Compound; Space group; System; Theory; Remark; Result; lab value
Si2CGe; No. 8; under biaxial strain of -1% in the (001) plane; rVV10; -; "density of states within about 0.2 eV of the Fermi level 0.366 states/eV per atom; mean in-plane stress, positive in tension -0.853 GPa"; -
BiSbSTe2; No. 160; -; PET-OMat-S+D3(BJ) (machine-learned potential); -; bulk modulus 39 GPa; -
TaNb2AsO10; Pm; at 2.5 GPa; PET-OMat-S (machine-learned potential); -; volume 14.6 Å³ per atom; -
ordered Ba0.5Sr0.5Fe2Se3; No. 38; ferromagnetic; r²SCAN; doubtful: it includes the strain energy of another functional's geometry; formation energy -0.98 eV per atom; -
LiZn; No. 123; -; r²SCAN; without LO-TO splitting; highest zone-center phonon frequency 354 cm⁻¹; -
ordered Rb0.5Li0.5S; No. 156; -; HSE06; -; calculated smallest direct gap 2.478 eV; -
TiTaO4; Cmmm; -2% uniaxial strain along [010]; PBE; -; volume 11.3 Å³ per atom; -
CoNi2; No. 225; -; optB86b-vdW; doubtful: it includes the strain energy of another functional's geometry; formation energy 0.53 eV per atom; -
InGa3Al2P6; No. 115; under biaxial strain of -3% in the (110) plane; PBEsol; without LO-TO splitting; highest zone-center phonon frequency 464 cm⁻¹; -
In4AsPSb2; Pm; -1% uniaxial strain along [100]; PBE; -; volume 31.9 Å³ per atom; -
ordered Zr0.5Ti0.5O2; No. 119; under biaxial strain of -1.6% in the (001) plane; PBE; -; "energy relative to the unstrained cell 5.357 meV/atom; mean in-plane stress, positive in tension -3.946 GPa"; -
KLiNb2O6; R32; -; PBEsol; -; lowest optical phonon at the zone centre (negative if imaginary) -187.3 cm⁻¹; -
Ta5NbN6; No. 8; +1% [100] uniaxial strain; PET-MAD-S 1.6 (machine-learned potential); -; volume 11.5 Å³ per atom; -
PbMnSe2; No. 141; -; PBE; doubtful: the gap is so narrow that the bands may be inverted; hole mass (harmonic mean over directions) 0.261 m_e; -
cubic Laves phase MgZn2; -; -; PBEsol; -; lowest optical phonon at the zone centre (negative if imaginary) 72.47 cm⁻¹; -
Si3Ge2C3; No. 35; -; PBE; -; longest distance from C to its first shell of neighbours 2.083 Å; -
HfSnSe4; -; atomically thin sheet, uniaxial ε = -1% along the shortest lattice translation; LDA; -; calculated band gap 0.00 eV; -
ordered Hf0.75Zr0.25S1.5Se0.5; No. 6; +4.5% biaxial (001) strain at constant perpendicular cell length; LDA; -; mean electron effective mass 0.57 electron masses; -
SiCO4; No. 65; at p = 8 GPa; MACE-MPA-0+D3(BJ) (machine-learned potential); -; volume 7.6 Å³ per atom; -
Ga3PSb2; Imm2; -; r2SCAN+SOC; -; volume 25.7 Å³ per atom; -
Ni2MnGa; Fm-3m; -; PBE; -; net magnetic moment 1.01 μB per atom; saturation moment per atom 1 μB (bulk samples)
NiAs-type MgTe; P63/mmc; +1% biaxial strain in the (10-10) plane; SevenNet-l3i5+D3(BJ) (machine-learned potential); -; volume 25.7 Å³ per atom; unstrained MgTe (P63mc): volume 33.00 Å³/atom (diffraction)
trigonal magnesium bismuthide; -; -; LDA; without LO-TO splitting; highest zone-center phonon frequency 235 cm⁻¹; -
molybdenum diselenide; -; atomically thin sheet, uniaxial strain ε_yy = -1.2%, y in-plane and ⊥ shortest lattice vector; GFN1-xTB (tight binding); -; calculated band gap 1.36 eV; -
AlInGa2S6; R3; +2.4% biaxial strain in the (0001) plane; PBEsol; -; strain normal to the (0001) plane -1.796 %; -
wurtzite AlN; P63mc; -1% uniaxial strain along [0001]; PBE; without LO-TO splitting; highest zone-center phonon frequency 714 cm⁻¹; AlN (F-43m): highest zone-centre phonon 646 cm⁻¹ (film, infrared spectroscopic ellipsometry)
GeSi4C5; P3m1; +1% biaxial strain in the (0001) plane; TPSS; -; calculated smallest direct gap 2.695 eV; -
WReTe4; No. 187; at p = 1.5 GPa; rev-vdW-DF2; -; change in volume -3.880 %; -
strontium disilicide; No. 191; -; PBE+D3(BJ); -; mean Fermi velocity 6.255 10⁵ m/s; -
TaNb4CN4; No. 156; -; rSCAN; -; density of states within about 0.2 eV of the Fermi level 0.289 states/eV per atom; -
MnFeCo2; No. 99; ε = +1% along [100], all other strain components zero; PBEsol; doubtful; "mean distance to the nearest neighbour 2.427 Å; shortest distance from Co to its first shell of neighbours 2.427 Å; longest distance from Co to its first shell of neighbours 2.472 Å"; -
CsTlSnF6; No. 156; -; SevenNet-l3i5 (machine-learned potential); without LO-TO splitting; highest zone-center phonon frequency 513 cm⁻¹; -